Computed values

Q: What does SevenNet-0 (machine-learned potential) give for trigonal TaVC (space group P31m, No. 157)?
A: The compression modulus is 231 GPa.

Task: estimate the MACE-MPA-0 (machine-learned potential) result for hexagonal Zr2Se (space group P6_3/mmc, No. 194).
Answer: volume per atom 22.1 Å³/atom
Experimentally, Zr2Se (Pnnm) has a volume of 19.91 Å³/atom (diffraction).

Task: estimate the r2SCAN result for tetragonal BeHg3Te4 (space group P-4m2, No. 115).
Answer: volume per atom 31.9 Å³/atom

Task: estimate the WC result for trigonal In3NAs2 (space group P3m1, No. 156).
Answer: electronic DOS in a window of about ±0.2 eV centered on the Fermi energy 0.131 states/eV per atom

Task: estimate the PBEsol result for orthorhombic HfZr2Ti3Nb3Ga3 (space group Cmm2, No. 35).
Answer: compression modulus 129 GPa

Task: estimate the BLYP+D3 result for alpha-O (space group C2/m) (at 6 GPa).
Answer: max. atomic spin moment ms 1.000 μB

Task: estimate the PBEsol result for trigonal Ti3MoGe2 (space group P-3m1, No. 164).
Answer: volume per atom 15.0 Å³/atom

Q: What does r2SCAN give for rhombohedral HgZnSe2 (space group R3m, No. 160)?
A: The volume per atom is 26.0 Å³/atom.

Task: estimate the r2SCAN result for tetragonal CsNaCdSe2 (space group I-4m2, No. 119) (at the lattice parameters of CsNaCdS2).
Answer: mean nearest-neighbor separation 2.921 Å and average Se-site bond length (4 nearest neighbors) 2.722 Å

Q: What does r2SCAN give for monoclinic Ba2AgAuO4 (space group C2/m, No. 12)?
A: The ΔHf is -1.57 eV/atom.

Q: What does PBEsol give for tetragonal K2LiIrCl6 (space group I4/m, No. 87)?
A: The average electron effective mass is 1.19 m0.

Task: estimate the revTPSS result for orthorhombic Ti3WN2 (space group Imm2, No. 44) (remark: doubtful: the average over energy may be far from the value at the Fermi level itself, and can even change the other way).
Answer: electronic DOS in a window of about ±0.2 eV centered on the Fermi energy 0.663 states/eV per atom

Q: What does MACE-MPA-0 (machine-learned potential) give for cubic TiNi2Si (space group Fm-3m, No. 225)?
A: The compression modulus is 185 GPa.

Task: estimate the HSE06 result for Mg3Hf2TiIr3Ga3 (space group Imm2).
Answer: highest phonon frequency at q = 0 for the cell used in the calculation 366.8 cm-1 and enthalpy of mixing ΔH_mix from the F-43m end members MgTiIrGa and MgHfIrGa -0.763 meV atom⁻¹

Task: estimate the EAM (force field) result for rhombohedral ZrFe4Co (space group R3m, No. 160).
Answer: Hill shear modulus 84.04 GPa, modulus of elasticity (Hill average) 221.4 GPa, highest phonon frequency at q = 0 for the cell used in the calculation 467.7 cm-1, enthalpy of mixing ΔH_mix from the F-43m end members ZrCo5 and ZrFe5 -17.08 meV atom⁻¹, VRH Poisson's ratio 0.317 and isotropic aggregate VP 6.192 km s⁻¹

Task: estimate the TPSS result for stannite-type Cu2CdSnS4 (remark: doubtful: the gap is so narrow that the bands may be crossed or inverted).
Answer: calculated lowest direct bandgap 0.102 eV
Experiment gives Cu2CdSnS4 (I-42m) a band gap of 1.39 eV (tetragonal).

Task: estimate the r2SCAN result for rhombohedral LaBiSc2O6 (space group R3, No. 146) (at the lattice parameters of LaBiAl2O6).
Answer: minimum optical phonon frequency ω_min at the Γ point (imaginary modes negative) 63.14 cm-1

Task: estimate the TASK result for cubic Ba2AuP (space group Fm-3m, No. 225).
Answer: reciprocal of the direction-averaged inverse hole effective mass 0.313 m0

Task: estimate the PBEsol result for PdSnF6 (space group R-3m).
Answer: volume per atom 13.0 Å³/atom

Q: What does r²SCAN+D3(BJ) give for CaThF6 (space group Fm-3m)?
A: The ΔHf is -4.26 eV/atom.

Task: estimate the PBEsol result for rhombohedral NaLiSn2Br6 (space group R3, No. 146).
Answer: C13 14.12 GPa, C33 24.01 GPa, C44 7.42 GPa, VRH Poisson's ratio 0.370, isotropic aggregate VP 2.448 km s⁻¹ and transverse wave speed cT in a polycrystalline solid 1.112 km s⁻¹

Task: estimate the HSE06 result for tetragonal PbSiN2 (space group I-42d, No. 122) (at the lattice parameters of CaSiN2) (remark: without LO-TO splitting).
Answer: top zone-centre optical mode 1089 cm-1

Task: estimate the r2SCAN result for monoclinic Ni2PtAu9 (space group C2/m, No. 12) (remark: doubtful: the cells may be in different spin or electronic states, so their differences needn't come from the stated change).
Answer: electronic DOS in a window of about ±0.4 eV centered on the Fermi energy 0.508 states/eV per atom, highest phonon frequency at q = 0 for the cell used in the calculation 194.2 cm-1 and enthalpy of mixing ΔH_mix from the R-3m end members PtAu3 and NiAu3 -8.218 meV atom⁻¹

Q: What does r²SCAN+D3(BJ) give for trigonal IrSF (space group P3m1, No. 156) (under an applied pressure of 4 GPa)?
A: The minimum optical phonon frequency ω_min at the Γ point (imaginary modes negative) is 269.7 cm-1.

Q: What does MACE-MPA-0 (machine-learned potential) give for cubic Mn2CoSn (space group F-43m, No. 216) (+1.2% axial strain in the [111] direction) (remark: without LO-TO splitting)?
A: The top zone-centre optical mode is 205 cm-1.

Q: What does r²SCAN+SOC give for Cd3SnTe4 (space group I-42m) (remark: doubtful: it includes the strain energy of another functional's geometry)?
A: The ΔHf is -0.38 eV/atom.

Task: estimate the r2SCAN result for orthorhombic V6Cu3Ag (space group Amm2, No. 38).
Answer: D_calc 7.649 g/cm3, mean nearest-neighbor separation 2.544 Å, unit-cell edge length a 4.294 Å, cell length b 4.295 Å, cell length c 14.22 Å and average distance from Ag to its 13 nearest neighbors 2.751 Å

Task: estimate the HSE06 result for cubic Ba2PSbO6 (space group Fm-3m, No. 225).
Answer: calculated band gap 2.74 eV

Q: What does LDA give for cubic ScPdAs (space group F-43m, No. 216)?
A: The ΔHf is -1.10 eV/atom.

Task: estimate the PET-OMat-S (machine-learned potential) result for monoclinic Cd2Ge2AsP3 (space group C2, No. 5).
Answer: minimum optical phonon frequency ω_min at the Γ point (imaginary modes negative) 55.61 cm-1

Q: What does optPBE-vdW give for orthorhombic V5Si (space group Cmmm, No. 65) (under an applied pressure of 4.5 GPa)?
A: The electronic DOS in a window of about ±0.2 eV centered on the Fermi energy is 0.985 states/eV per atom.

Q: What does PBEsol give for monoclinic SnHfO3 (space group P2_1/m, No. 11)?
A: The zero-frequency electronic refractive index (directional average) is 2.519.